Simulation summary

| crystal | symmetry | case | functional | theoretical Eg^dir [eV] | experimental value |
|---|---|---|---|---|---|
| monoclinic SnPtS4 | C2/m, #12 | +1.5% equibiaxial strain in (001) | GW (G₀W₀@PBE) | 1.969 | - |
| hexagonal GaTaC2 | P63mc, #186 | - | HSE06 hybrid DFT | 1.830 | - |
| TaSbMo2O11 | R3m | - | HSE06 hybrid DFT | 4.460 | - |
| InAl3N4 | Pm | - | GLLB-SC | 3.457 | - |
| monoclinic Ge2Bi2SeTe4 | Cm, #8 | +3% (001) biaxial strain, out-of-plane dimension fixed | HSE06@PBE | 0.525 | - |
| 2H delafossite copper gallium oxide | - | - | HSE06 hybrid DFT | 3.820 | CuGaO2 (Pna21): band gap = 1.47 eV (powder, diffuse reflectance absorption edge) |
| orthorhombic CdMg3S2Se2 | Cmm2, #35 | +0.75% equibiaxial strain in (001) | HSE06@PBE | 3.139 | - |
| trigonal titania | P3121, #152 | - | GLLB-SC | 5.805 | TiO2 (anatase, I41/amd): smallest direct gap = 3.5 eV |
| tetragonal CdZnTe2 | P-4m2, #115 | - | HSE06@PBE | 1.692 | - |
| tetragonal Hf3ZrO8 | P-42m, #111 | - | HSE06@PBE | 6.451 | - |
| tetragonal HfZr2TiO8 | I-42m, #121 | -2% equibiaxial strain in (110) | DFT (PBEsol) | 3.482 | - |
| orthorhombic GaAlAs2 | Pmc21, #26 | - | GW (G₀W₀@PBE) | 1.824 | - |
| monoclinic antimony(III) oxyfluoride | P21/c, #14 | - | HSE06@PBE | 4.009 | - |
| germanium monoselenide | - | atomically thin sheet | r²SCAN+rVV10 | 0.965 | - |
| trigonal CsLi3S2 | P-3m1, #164 | +2% equibiaxial strain in (0001) | GW (G₀W₀@LDA) | 4.566 | - |
| orthorhombic aluminium oxide | Pna21, #33 | - | DFT-LDA | 4.736 | Al2O3 (α (sapphire), R-3c): band gap = 8.8 eV |